Calculated properties

[r2SCAN] monoclinic Zn₃Mo₂O₉ (space group #11): shear modulus = 28 GPa, Young's modulus = 71 GPa
[r²SCAN's harmonic phonons] trigonal CaZn₂P₂ (space group #164): zero-point shift of the gap at a fixed lattice, with r2SCAN's phonons = -56 meV, shift of the gap at 300 K at a fixed lattice, with r2SCAN's phonons = -91 meV
[r2SCAN] Zr2B (space group R-3m): formation energy = -0.50 eV per atom
[r2SCAN] orthorhombic LiCd₂InSe₄ (space group #31): volume = 27.6 Å³ per atom
[r2SCAN] rhombohedral Tl₆IO₁₂ (space group #148): volume = 14.0 Å³ per atom
[r2SCAN] monoclinic Ti₄CO₅ (space group #12): density = 4.34 g/cm³, energy above competing phases = 51 meV/atom, cohesive energy = 6.81 eV/atom, states at Fermi level = 0.39 per eV per atom
[r²SCAN+rVV10] Hf2CuGe4 (space group Cmcm), (041) surface: work function = 4.87 eV
[r2SCAN] t-LaVO₄(1 0 0): ionization potential = 7.24 eV
[r2SCAN] trigonal Mn₄Sb₂O₉ (space group #165): net magnetic moment = 0.00 μB per atom
[r2SCAN] A15 Nb₃Te(3 1 0): work function = 3.83 eV
[r²SCAN+rVV10] monoclinic IrSbSe₄ (space group #12): bulk modulus = 40 GPa
[Boltzmann equation in r²SCAN+U] monoclinic La₄Cu₃MoO₁₂ (space group #11): share of the lattice thermal conductivity that is tunnelling between modes at 300 K by the Boltzmann equation in r2SCAN+U = 25.19 %, mean width of the phonons, as a share of their frequency, at 300 K by the Boltzmann equation in r2SCAN+U = 3.70 %
[r²SCAN+rVV10] Ga4SnSb2Se (space group I-4), temperature: 300: lattice thermal conductivity along c at 300 K by the Boltzmann equation in r2SCAN = 7.92 W/(m K)
[HSE06] orthorhombic InS (space group #58): theoretical least direct gap = 2.54 eV [measured: smallest direct gap 2.58 eV (orthorhombic, single crystal, 10 K, optical absorption)]
[phonons at Γ and the response to a field (r²SCAN)] tetragonal Zn₂SnGeP₄ (space group #82): static permittivity, as AMSET was given it = 12.6, polar phonon's effective energy = 42 meV
[r2SCAN] tetragonal Nd₃S₄ (space group #139): formation energy = -2.31 eV per atom [measured: Nd3S4 (I-43d): formation enthalpy -388 kcal/mol (298 K)]